formula, space group, case, method, remark, result, experiment
tungsten monophosphide (WP), I4_1md, -, DFT-PBEsol, -, B0 261 GPa, -
chromium(III) tantalate (CrTaO4), I4_1md, spins ferromagnetic, DFT-PBEsol, -, maximum spin magnetic moment on a single atom 2.740 Bohr magnetons, -
Pb3CdTe4, Imma, -0.8% biaxial strain in the (100) plane, DFT-PBEsol, -, energy difference ΔE with respect to the unstrained lattice 1.831 meV atom⁻¹; ⟨σ∥⟩ (tension positive) -1.106 GPa, -
InAl3P2As2, Pmm2, +0.8% uniaxial strain along [100], DFT-r2SCAN, -, volume per atom 23.0 Å³ per atom, -
InAlBN3, P3m1, -, DFT-r2SCAN, -, hole effective mass mh* harmonically averaged over directions 0.662 m0, -
Sr2RuNbO6, I4/m, +0.8% biaxial strain in the (001) plane, DFT-PBEsol, -, volume per atom 12.5 Å³ per atom, -
Co2Ir, I4/mmm, -, SCAN, -, computed band gap 0.00 eV, -
GeSnO4, Cmmm, -, SevenNet-l3i5+D3(BJ) (machine-learned potential), -, volume per atom 11.0 Å³ per atom, -
TaNbV2O10, P4, -, HSEsol, -, computed band gap 3.00 eV, -
Ge2Si, I-4m2, -, DFT-PBE, -, unit cell dimension a 4.003 Å; lattice constant c 16.98 Å; ρ 4.231 g/cc; mean nearest-neighbour distance 2.444 Å, -
NbTi3O8, Pmm2, +3% biaxial strain in the (100) plane, MACE-MPA-0 (machine-learned potential), -, energy difference ΔE with respect to the unstrained lattice 15.46 meV atom⁻¹; ⟨σ∥⟩ (tension positive) 4.475 GPa, -
demicheleite-(Cl) (bismuth thiochloride), -, -, PET-MAD-S 1.6+D3(BJ) (machine-learned potential), -, volume per atom 25.8 Å³ per atom, volume 25.79 Å³/atom (diffraction)
Co2NiAl, I4/mmm, -, revPBE, -, DOS near EF (about ±0.2 eV) 1.196 states/eV per atom; average Fermi velocity 2.265 10⁵ m/s; spin polarization ratio near the Fermi energy -70.63 %; maximum spin magnetic moment on a single atom 1.359 Bohr magnetons, -
InGaS2, -, 2D slab, revTPSS, doubtful, E_vac − E_CBM 4.31 eV, -
wurtzite GaSb, P63mc, -1% uniaxial strain along [11-20], DFT-PBEsol, -, ⟨ε⊥⟩ 0.251 %, -
In3SbAs2, Imm2, -, DFT-PBEsol, -, volume per atom 30.3 Å³ per atom, -
Pb2Si3Ge5, I-4m2, -, PET-MAD-S 1.6 (machine-learned potential), -, lowest q = 0 optical phonon frequency ν_opt (minus sign if imaginary) 34.57 1/cm, -
Hf3ZrN4, Imm2, -, DFT (LDA), -, volume per atom 11.2 Å³ per atom, -
strontium acetylide-I, -, -, DFT-r2SCAN, -, computed lowest direct band-gap energy E_dir 2.792 eV, -
Ag2VNbO6, Fm-3m, -, MACE-MPA-0 (machine-learned potential), without LO-TO splitting, maximum zone-center phonon frequency (no LO-TO splitting) 849 1/cm, -
diamond-structure elemental lead, -, -, DFT-r2SCAN, -, volume per atom 41.6 Å³ per atom, Pb (Fm-3m): volume 30.32 Å³/atom (diffraction)
WSSe, -, 2D slab, DFT-PBE, -, computed band gap 1.88 eV, -
Hf2TiN3, I4/mmm, +3% shear strain between [110] and [001], DFT-PBE, -, DOS near EF (about ±0.2 eV) 0.338 states/eV per atom; energy difference ΔE with respect to the unstrained lattice 4.001 meV atom⁻¹; shear component of the stress tensor 3.741 GPa, -
Co3NiSi8, C2/m, -0.5% biaxial strain in the (001) plane, DFT-PBEsol, -, unit cell dimension a 12.44 Å; lattice parameter b 3.743 Å; lattice constant c 6.542 Å; ρ 5.092 g/cc; mean nearest-neighbour distance 2.290 Å; smallest first-neighbour distance of nickel 2.318 Å, -